First-principles data

Co7Pt in Fm-3m, (001) plane strained biaxially by +1% by PBEsol+SOC => magnetic moment per atom 1.48 μ_B/atom
C14H24N2NiO15P4 in C2/c, +2% biaxial strain in the (001) plane by optB86b-vdW+U => magnetic moment per atom 0.03 μ_B/atom
CuFe2Se4 in C2/m by HSE (remark: doubtful: the cell isn't fully relaxed) => magnetic moment per atom 0.71 μ_B/atom
LaTiAl2O6 in P-3m1 by r²SCAN => magnetic moment per atom 0.10 μ_B/atom
VNi2Si2 in I4/mmm by SCAN => magnetic moment per atom 0.22 μ_B/atom
UPAs in P4/nmm by PBEsol+SOC => magnetic moment per atom 0.35 μ_B/atom
Ru4IrCoSi2 in P-4m2, on the lattice of Fe4IrCoSi2 by GGA-PBEsol => magnetic moment per atom 0.24 μ_B/atom
Sc3Co2Al4 in P-6, FM ordering by r²SCAN => magnetic moment per atom 0.06 μ_B/atom
VPt3 in Pm-3m by LDA (VWN) => magnetic moment per atom 0.32 μ_B/atom; vs lab value: saturation moment per atom 0.025 μB (4.2 K, high-field magnetization to 150 kOe)
LaMn2GeSi in I4mm by MS-PBEl => magnetic moment per atom 0.86 μ_B/atom
super-tetragonal bismuth ferrite, +1.5% strain applied along the [100] axis by optB88-vdW => magnetic moment per atom 0.00 μ_B/atom; vs lab value: BiFeO3 (perovskite): saturation moment per atom 0.01 μB (in a saturating field, 5 K, weak ferromagnetism of canted antiferromagnet, epitaxial film, SQUID magnetometry)
USn in P63/mmc by r²SCAN (remark: doubtful: it relaxed to a cell whose proportions differ from the given one's by over 8%) => magnetic moment per atom 1.43 μ_B/atom